| Formula | Space group | System | observed | Theory | Result |
|---|---|---|---|---|---|
| Li2H4O2BrI | Pmm2, #25 | - | - | LDA | ΔHf -1.46 eV per atom |
| hexagonal hafnium diboride | - | under biaxial strain of +2.25% in the (10-10) plane | unstrained HfB2 (P6/mmm): volume = 9.90 Å³/atom (diffraction) | PET-MAD-S 1.6 (machine-learned potential) | cell volume per atom 10.2 Å3/atom |
| wurtzite BAs | P63mc | - | BAs (F-43m): density = 5.22 g/cm³ | r2SCAN | D_calc 5.206 g/cm3; average nearest-neighbor distance ⟨dNN⟩ 2.066 Å; unit-cell parameter a 3.366 Å; length of lattice vector c 5.576 Å; minimum B–neighbor distance d_min 2.066 Å |
| Hf-Nb-Ir-Zn compound HfNbIr4Zn2 | P4/mmm, #123 | - | - | PBEsol | wavenumber of the lowest-lying optical phonon at the Brillouin zone centre (negative if imaginary) 88.13 cm⁻¹; phonon-induced electrical resistivity parallel to the basal plane at 300 K 20.80 uOhm cm; phonon-limited electrical resistivity ρc at 300 K 4.190 uOhm cm; electron-phonon coupling constant λ 0.230; electron mean free path (EMFP) at 300 K 14.20 nm |
| InAl2N3 | P3m1 | +2% uniaxial strain along [0001], other dimensions held | - | r2SCAN | energy relative to the unstrained structure 5.787 meV/atom; applied uniaxial stress (σ > 0 for tension) 7.864 GPa |
| gallium antimonide Ga2Sb | P6_3/mmc, #194 | uniaxially strained by -1.2% along [0001] | - | HSE06 | computed band gap 0.00 eV |
| Ge3Si | P-4m2, #115 | uniaxially strained by +3% along [001] | - | r2SCAN | cell volume per atom 22.4 Å3/atom |
| lutetium scandium vanadium oxide LuScV2O8 | I-4m2, #119 | - | - | HSE06 | unit-cell parameter a 6.916 Å; length of lattice vector c 6.142 Å; D_calc 5.084 g/cm3; average nearest-neighbor distance ⟨dNN⟩ 1.778 Å |